Ti5VNiPd (Pmm2) was studied in HSE06 hybrid DFT, where its volume equals 15 Å³/atom.
Within HSE06+D3(BJ), IrNiSr₂ (No. 160) is found to have a density of states within about 0.2 eV of the Fermi level of 0.633 states/eV per atom and a mean Fermi velocity of 4.187 10⁵ m/s.
Within PBEsol+DMFT, CaFe₂Si₂ (No. 139) (-1% uniaxial strain parallel to [100]) is found to have a largest lasting moment of a d shell in the paramagnet of 1.169 μB, a largest instantaneous moment of a d shell of 2.019 μB and a mass enhancement of the quasiparticles of 2.593.
Ag4Li2InGa (P4/mmm) was studied in PET-OMat-S (machine-learned potential), where its bulk modulus equals 61 GPa.
Within PET-OMat-S (machine-learned potential), InAl2P2Sb (Cm) (remark: without LO-TO splitting) is found to have a top optical phonon of 422 cm-1.
SrGa2H2 (P-3m1) was studied in GGA-PBEsol, where its lattice constant a equals 4.354 Å, its lattice constant c equals 4.581 Å, its density equals 5.057 g/cm³ and its mean distance to the nearest neighbour equals 1.864 Å. Measurements on SrGa2H2 (P-3m1) find a = 4.393, c = 4.699 Å (diffraction).
Within r2SCAN meta-GGA, PbSnSSe (R-3m) (-2% biaxial strain in the (0001) plane) is found to have a theoretical band gap of 0.0 eV.
Within r2SCAN meta-GGA, Ag₂Ca₃Pd (No. 123) is found to have a phonon-limited resistivity at 300 K of 12 μΩ cm.
Within GGA-PBEsol, BrHIn (No. 71) (remark: doubtful) is found to have a lowest optical phonon at the zone centre (negative if imaginary) of -41.93 cm⁻¹.
Within PET-OMat-S+D3(BJ) (machine-learned potential), GeI₄Si₃Te₄ (No. 1) is found to have a lowest optical phonon at the zone centre (negative if imaginary) of 32.35 cm⁻¹.
Ge₃Sn (No. 156) (-3% uniaxial strain parallel to [112̄0]) was studied in GGA-PBEsol, where its theoretical band gap equals 0.0 eV.
infinite-layer CuO₂Sr (No. 123) (+0.8% isotropic strain within the (001) plane) was studied in optPBE-vdW, where its density of states within about 0.2 eV of the Fermi level equals 0.195 states/eV per atom, its mean Fermi velocity equals 6.386 10⁵ m/s, its energy relative to the unstrained cell equals 1.601 meV/atom and its mean in-plane stress, positive in tension equals 2.513 GPa.
Within BEEF-vdW, InRh₂Zn (No. 123) is found to have a density of states within about 0.2 eV of the Fermi level of 0.356 states/eV per atom and a mean Fermi velocity of 5.608 10⁵ m/s.
AgAuCs₆O₂ (No. 187) was studied in r2SCAN meta-GGA, where its theoretical band gap equals 1.7 eV.
Within GGA-PBEsol, CdHgMgSe₄Zn (No. 82) is found to have a lowest optical phonon at the zone centre (negative if imaginary) of 38.50 cm⁻¹.
SeSr₅Te₄ (No. 12) was studied in r2SCAN meta-GGA, where its transverse speed of sound in a polycrystal equals 2.240 km/s and its elastic Debye temperature equals 223.2 K.
Within r2SCAN meta-GGA, Sn₄YZr (No. 216) is found to have a volume of 26 Å³/atom.
In₃SSe (No. 10) was studied in r2SCAN meta-GGA, where its density equals 5.823 g/cm³, its mean distance to the nearest neighbour equals 2.798 Å, its lattice constant a equals 6.942 Å, its lattice constant b equals 4.010 Å, its lattice constant c equals 9.616 Å and its β of the conventional cell equals 104.0 °.
AgNa₃O₂ (No. 72) was studied in MS0, where its theoretical band gap equals 1.4 eV.
Within HSE06 hybrid DFT, CdPt₃ (No. 221) (-1.6% isotropic strain within the (001) plane) is found to have a lowest optical phonon at the zone centre (negative if imaginary) of 112.6 cm⁻¹.
trihafnium tetranitride (No. 12) (-1.5% isotropic strain within the (001) plane) was studied in r2SCAN meta-GGA (remark: without LO-TO splitting), where its top optical phonon equals 777 cm-1.
Ba₃Mg₂S₆Sr (No. 8) was studied in GGA-PBEsol (remark: without LO-TO splitting), where its top optical phonon equals 306 cm-1.
KRbLiVTe4 (I-4) was studied in GGA-PBEsol (remark: doubtful: the cell is unstable against strain in DFT), where its elastic constant C11 equals 29.37 GPa, its elastic constant C12 equals 12.76 GPa, its elastic constant C13 equals 8.61 GPa, its elastic constant C33 equals 17.52 GPa and its elastic constant C44 equals 0.73 GPa.
Within GLLB-SC, Al₅GaN₆ (No. 156) (-1% uniaxial strain parallel to [0001]) is found to have a theoretical band gap of 5.3 eV.
NbAg3 (P4/nmm) was studied in PET-OMat-S (machine-learned potential), where its bulk modulus equals 103 GPa.
Within evGW0@r2SCAN, Hg₂MgTe₄Zn (No. 25) is found to have a theoretical smallest direct gap of 1.194 eV.
Within SOGGA11, Mo₂NbSb (No. 131) is found to have a volume of 17 Å³/atom.
Cl₄F₂Rb₂Sn (No. 12) was studied in HSE06 hybrid DFT, where its volume equals 29 Å³/atom.
SrSnSSe (Pmm2) was studied in r2SCAN meta-GGA, where its energy of formation equals -1.4 eV/atom.
Within HSE06+D3, Cl₂SeZn₂ (No. 164) (cell parameters taken from Zn₂SCl₂) (remark: without LO-TO splitting) is found to have a top optical phonon of 283 cm-1.
Within WC, Co₂Ge₂Y (No. 139) (+3% isotropic strain within the (001) plane) is found to have a density of states within about 0.2 eV of the Fermi level of 0.933 states/eV per atom.
Within r2SCAN meta-GGA, Ga₂InP₃ (No. 9) is found to have a static permittivity of 12.